Computed values

When the Mn-Co-Ni compound Mn<sub>2</sub>CoNi in Pmmm (+2.25% equibiaxial strain in (100)) is calculated with WC, the net spin moment is 0.3 μ_B/atom.
When the sodium manganese oxide Na<sub>5</sub>MnO<sub>5</sub> in C2/c (alternating spin-up and spin-down (001) planes) is calculated with DFT (PBEsol), the net spin moment is 0.0 μ_B/atom.
We ran DFT (PBE) on the nickel tin phosphide Ni<sub>21</sub>Sn<sub>2</sub>P<sub>6</sub> in Fm-3m and found that its net spin moment is 0.0 μ_B/atom.
When Sr2CdOsO6 in Fm-3m is calculated with AM05, the net spin moment is 0.2 μ_B/atom.
We ran r2SCAN meta-GGA on NbFeCaPbO<sub>6</sub> in F-43m and found that its net spin moment is 0.2 μ_B/atom.
When Sr2RuHfO6 in P4/mmm is calculated with HSE06 hybrid DFT, the net spin moment is 0.2 μ_B/atom.
When the Cr-Fe-Pt-Ni compound CrFePtNi in Pmm2 (-0.75% equibiaxial strain in (100)) is calculated with DFT (PBEsol), the net spin moment is 0.0 μ_B/atom.
When the Fe-Co-Pt compound FeCo<sub>6</sub>Pt in P4/mmm (+0.75% equibiaxial strain in (110)) is calculated with DFT (PBE), the net spin moment is 1.6 μ_B/atom.
When a 2D slab of VS<sub>2</sub> (vanadium disulfide) is calculated with MS2, the net spin moment is 0.3 μ_B/atom.
When the sodium cobalt manganese fluoride Na<sub>2</sub>CoMnF<sub>7</sub> in Imma is calculated with PBE+U, the net spin moment is 0.6 μ_B/atom.
When Ru2Co4NiPt in P2/m is calculated with DFT (PBE), the net spin moment is 1.0 μ_B/atom.
We ran DFT (PBEsol) on the La-Ce-Cu-Sn compound LaCeCu<sub>2</sub>Sn<sub>2</sub> in P-3m1 (+3% equibiaxial strain in (11-20)) and found that its net spin moment is 0.2 μ_B/atom.
When ordered MnS<sub>0.5</sub>Se<sub>0.5</sub> in P3m1 (at the lattice parameters of Zn<sub>2</sub>SSe) is calculated with BLYP, the net spin moment is 2.5 μ_B/atom.
When cubic double perovskite barium ferromolybdate is calculated with DFT (PBE), the net spin moment is 0.4 μ_B/atom. Experimentally, it has a saturation moment per atom of 0.37 μB (polycrystal, 8 K, SQUID magnetometry).
When the Eu-Ag compound EuAg<sub>5</sub> in P6/mmm (-1% equibiaxial strain in (0001)) is calculated with DFT (PBE), the net spin moment is 1.2 μ_B/atom.
We ran DFT-LDA on VSeTe in P-6m2 (-3.6% equibiaxial strain in (0001)) and found that its net spin moment is 0.2 μ_B/atom.
When V<sub>3</sub>Zr<sub>2</sub>C<sub>2</sub>N<sub>3</sub> in I4mm (at the lattice parameters of Zr<sub>2</sub>Nb<sub>3</sub>C<sub>2</sub>N<sub>3</sub>) is calculated with DFT (PBE), the net spin moment is 0.2 μ_B/atom.
When γ′-Fe<sub>2</sub>Ni<sub>2</sub>N is calculated with r2SCAN meta-GGA, the net spin moment is 1.3 μ_B/atom.
When the Fe-Co-Mn compound Fe<sub>2</sub>CoMn in R3m (-1.5% equibiaxial strain in (0001)) is calculated with LAK, the net spin moment is 2.5 μ_B/atom.
We ran DFT (PBEsol) on a 2D slab of NiO (nickel(II) oxide) (at the lattice parameters of CuO) and found that its net spin moment is 0.6 μ_B/atom.
When LuNiAl4 in Cmcm is calculated with DFT (PBE), the net spin moment is 0.0 μ_B/atom.
We ran DFT (PBEsol) on AgCrSeTe in R3m (at 4 GPa) and found that its net spin moment is 0.8 μ_B/atom.
When the lead ruthenium oxide PbRuO<sub>3</sub> in Pm-3m is calculated with DFT-LDA, the net spin moment is 0.1 μ_B/atom.
We ran DFT-LDA on CoI2 in P-3m1 (at 2 GPa) and found that its net spin moment is 0.3 μ_B/atom.
When the gadolinium scandium telluride GdScTe<sub>2</sub> in R-3m (ε_[1-100] = -0.8%, uniaxial) is calculated with DFT (PBE), the net spin moment is 1.7 μ_B/atom.
When the manganese nickel oxide MnNi<sub>2</sub>O<sub>3</sub> in P-3m1 is calculated with DFT (PBE), the net spin moment is 1.3 μ_B/atom.
When HfVS4 in P21/c is calculated with DFT (PBEsol), the net spin moment is 0.2 μ_B/atom.
When Bi2AlFeO6 in R3 is calculated with DFT (PBEsol) (remark: not the ground state), the net spin moment is 0.5 μ_B/atom.
When the manganese zinc oxide MnZnO<sub>2</sub> in P3m1 (-3% equibiaxial strain in (0001)) is calculated with DFT (PBE), the net spin moment is 1.2 μ_B/atom.
When the Co-Ni-Cu compound Co<sub>3</sub>Ni<sub>4</sub>Cu<sub>3</sub> in P3m1 (+2% equibiaxial strain in (0001)) is calculated with DFT (PBEsol), the net spin moment is 0.7 μ_B/atom.
We ran r2SCAN meta-GGA on the Fe-Co-Ni compound Fe<sub>2</sub>CoNi in R3m and found that its net spin moment is 2.0 μ_B/atom.
We ran DFT (PBEsol) on the Rh-Co compound RhCo in Pm-3m and found that its net spin moment is 1.6 μ_B/atom.